Calculated properties

Within PBE, the (001) surface plane of MnNb2Si6 (C222, #21) (19.6 Å film) is found to have a net moment of 0.09 μB/atom.
Within PBE+D3, the (110) surface plane of cubic BAs (15.3 Å film) is found to have an electron affinity of 4.76 eV.
Experimentally, Ga2CdO4 (Fd-3m) has a band gap of 3.5 eV (powder, diffuse reflectance). Ga2CdO4 spinel was studied in PBEsol, where its calculated widest gap near the Fermi level equals 1.688 eV and its calculated gap between filled and empty levels equals 1.688 eV.
Ni substituting for Co (site 2 of 2) in TaWCo6 (P-6m2) (under +0.75% of biaxial strain in the (0001) plane, 5.56% Ni) was studied in LDA, where its density of states within about 0.4 eV of the Fermi level equals 0.893 states/eV per atom.
Within PBEsol, the (010) surface plane of Cu5Ni (C2/m, #12) (3.8 Å film) is found to have a work function of 4.71 eV.
The (11-20) surface plane of YNaS2 (R-3m, #166) (6.0 Å film) was studied in r2SCAN, where its mean distance to the nearest neighbour equals 2.682 Å, its distance between the film's outermost nuclei equals 4.006 Å and its shortest distance between two atoms equals 2.600 Å.
The (10-10) surface plane of In6As3SbP2 (P31m, #157) (19.3 Å film) was studied in AM05, where its calculated smallest direct gap equals 0.681 eV.
The (100) surface plane of Hf2Si (I4/mcm, #140) (12.9 Å film) was studied in LDA, where its surface energy equals 2.93 J/m2.
The (001) surface plane of fcc Ag (12.4 Å film) was studied in PBE, where its mean distance to the nearest neighbour equals 2.912 Å, its distance between the film's outermost nuclei equals 10.29 Å and its shortest distance between two atoms equals 2.903 Å.
A selenium dopant on a nitrogen site (SeN) in Ge3N4 (I-43d, #220) (1 in 16) was studied in PBE, where its lattice constant a equals 7.046 Å, its mean distance from the doped site to its 3 nearest neighbours equals 2.361 Å and its change in volume per atom equals 6.581 %.
Within r²SCAN+SOC, the (110) surface plane of Ag2La (Imma, #74) (10.0 Å film) (remark: doubtful: it includes the strain energy of another functional's geometry) is found to have a surface energy of 1.01 J/m2.
Within revPBE, Mg3Sc (Pm-3m) is found to have a density of states within about 0.2 eV of the Fermi level of 0.887 states/eV per atom and a mean Fermi velocity of 4.394 10⁵ m/s.
A chromium substitutional (CrMo) in body-centered cubic Mo (1 in 32) was studied in PBE, where its density of states within about 0.4 eV of the Fermi level equals 0.670 states/eV per atom.
Within MS2, a phosphorus dopant on a silicon site (PSi) (next to 4 Ge) in Ge2Si3 (C2/m, #12) (1 in 18) (remark: doubtful: it includes the strain energy of another functional's geometry) is found to have a substitution energy of 0.49 eV.
Within PET-OMat-S (machine-learned potential), Li substituting for Zn in Mg3ZnO4 (Cmmm) (1 in 4) is found to have a substitution energy of -0.30 eV.
In the lab, bulk HfO2 (P21/c) shows a band gap of 5.9 eV. Within PBE, the (100) surface plane of tetragonal HfO2 (9.0 Å film) is found to have a calculated band gap of 3.09 eV.